First-principles data

compound; symmetry; measured; functional; mean atomic volume [Å^3/atom]
AgAlSe2 (silver aluminium selenide); P3m1, #156; AgAlSe2 (I-42d): volume 23.83 Å³/atom (diffraction); HSE06; 21.4